Simulation summary

Experiment gives bulk LaTiO3 (phase not stated) a band gap of 0.2 eV (Mott insulating phase, approximate). A (001)-oriented surface of LaTiO₃ (lanthanum titanium trioxide) [C2/m, No. 12] (d_slab = 5.8 Å) was studied in HSE06, where its theoretical band gap Eg equals 0.6 eV.

The V_{Zr}⁰ defect (next to 3 C and 3 N) in Hf₂Zr₃C₂N₃ [Cm, No. 8] (30-atom supercell, referenced to the pure elements) was studied in HSE06 (remark: doubtful: it includes the strain energy of another functional's geometry), where its defect formation energy equals 5.8 eV.

Within r2SCAN+SOC, ordered HfZrMo₀.₇₅W₀.₂₅Ir [P4̄3m, No. 215] is found to have a V/N of 18 A^3/atom.

a RhCoNiAl₃(112̄0) slab [P3m1, No. 156] (d_slab = 4.1 Å) was studied in PBEsol, where its mean nearest-neighbour distance equals 2.469 Å, its geometric slab thickness excluding atomic radii equals 2.240 Å and its minimum nearest-neighbour distance equals 2.440 Å.

Ir₄Ni₅ [I4/mmm, No. 139] was studied in PET-OMat-S (machine-learned potential), where its V/N equals 13 A^3/atom.

The (010) surface of PtSn2 [P21/c] (6.6 Å film) was studied in r²SCAN, where its mean nearest-neighbour distance equals 2.627 Å, its geometric slab thickness excluding atomic radii equals 5.128 Å and its minimum nearest-neighbour distance equals 2.609 Å.

Experiment gives CeO2 (Fm-3m) a volume of 13.19 Å³/atom (295 K, diffraction). Within HSE06, ceria (CeO2) [Fm-3m] is found to have a V/N of 13 A^3/atom.

The S_{P} defect in B₄PAs₂Sb [Pmm2, No. 25] (1-in-8 replacement) was studied in r2SCAN+D3(BJ), where its substitutional energy equals 2.0 eV.

Within r²SCAN, a (010) film of Cs₄RuO₄ (thickness: approx. 13 Å, indexing: ordered cell, substitution: S for outermost O) (remark: doubtful: the cells may differ in a second way, such as a distortion that only some of them made, so their differences needn't come from the stated change) is found to have a largest on-site spin moment of 1.347 Bohr magnetons.

Within PBEsol, a La₆PS₅(010) slab [C2/m, No. 12] (d_slab = 6.2 Å) is found to have a work function φ of 2.3 eV.

Within LDA, the P_{C} defect in Si₄CGe₃ [I4̄2m, No. 121] (1-in-8 replacement) (remark: doubtful: it includes the strain energy of another functional's geometry) is found to have a substitutional energy of -0.7 eV.

Within HSE06, a CaZn(112̄0) slab [R3̄m, No. 166] (d_slab = 6.5 Å) is found to have a theoretical band gap Eg of 0.0 eV.